| compound | space group | functional | calculated density [g/cc] | mean nearest-neighbour (NN) spacing [Å] | cell length a [Å] | b-axis lattice constant [Å] | lattice parameter c [Å] | mean bond length at the Si site for 8-fold coordination [Å] | measured |
|---|---|---|---|---|---|---|---|---|---|
| MnP-type palladium monosilicide | Pnma, no. 62 | PBE | 7.397 | 2.462 | 5.666 | 3.443 | 6.191 | 2.597 | density = 7.76 g/cm³ (MnP type), a = 5.599, b = 3.381, c = 6.133 Å (diffraction, on the paper's own axes) |